| formula | symmetry | theory | remark | net spin moment [μB per atom] | measured |
|---|---|---|---|---|---|
| Ti5MoAl2 | Amm2 | r²SCAN | - | 0.00 | - |
| Ba2Sr3O5 | Immm | r²SCAN | - | 0.00 | - |
| Ca4Y4Mn2Fe3Zr3O24 | Cc | r²SCAN | - | 0.00 | - |
| BaPbAc2Ni2Ru2O12 | R-3 | r²SCAN | the magnetic order is undecided | 0.10 | - |
| Y3Hf5Si5 | P4/mbm | r²SCAN | - | 0.00 | - |
| Co2Zr2TaN5 | P-1 | r²SCAN | - | 0.03 | - |
| LuMoO<sub>3</sub> | Pnma | r²SCAN | - | 0.00 | - |
| Ga2TaO5 | P-3m1 | r²SCAN | - | 0.00 | - |
| Ca<sub>3</sub>Si<sub>4</sub> | P6<sub>3</sub>/m | r²SCAN | - | 0.00 | - |
| full-Heusler Co<sub>2</sub>FeGe | - | revTPSS | - | 1.44 | saturation moment per atom 1.425 μB (full-Heusler) |
| CaMn<sub>2</sub>GeN<sub>4</sub> | P3<sub>1</sub>21 | r²SCAN | - | 0.00 | - |
| Cd3AsI3 | R3m | r²SCAN | - | 0.00 | - |
| Sr<sub>6</sub>Sn<sub>2</sub>NF | Fm-3m | r2SCAN+rVV10 | - | 0.00 | - |
| CsS | Cm | r²SCAN | - | 0.00 | - |
| Sn<sub>3</sub>MoO<sub>6</sub> | P6<sub>3</sub>22 | r2SCAN+rVV10 | - | 0.00 | - |
| SrY<sub>2</sub>BiSe<sub>6</sub> | P6<sub>3</sub>/mcm | r²SCAN | - | 0.00 | - |
| TiVN<sub>2</sub> | Fd-3m | r²SCAN | - | 0.00 | - |
| CaCr<sub>2</sub>Te<sub>4</sub> | Fd-3m | r2SCAN+rVV10 | - | 0.86 | - |
| Be<sub>4</sub>Si<sub>2</sub>BPN<sub>8</sub> | P1 | r²SCAN | - | 0.00 | - |
| BaPd<sub>3</sub>Si<sub>5</sub> | Pmmn | r²SCAN | - | 0.00 | - |
| MgMn<sub>2</sub>MoO<sub>6</sub> | P1 | r2SCAN+U | - | 0.00 | - |
| Mn<sub>2</sub>IrCuSb<sub>2</sub> | I-42d | r²SCAN | - | 1.36 | - |
| TaMoCo<sub>4</sub>Zn<sub>2</sub> | P4/mmm | r²SCAN | - | 0.00 | - |
| Pb<sub>2</sub>Ni<sub>3</sub>O<sub>9</sub> | I23 | r²SCAN | the magnetic order is undecided | 0.07 | - |